First-principles data

compound & symmetry & theory & volume [Å³/atom] & experiment \\
\hline
CuS$_2$ & Pnnm & vdW-DF3-opt2 & 16.3 & CuS2 (P21): volume 15.46 Å³/atom (293 K, diffraction) \\
TlCu$_3$S$_2$ & Pbcn & r²SCAN & 19.1 & - \\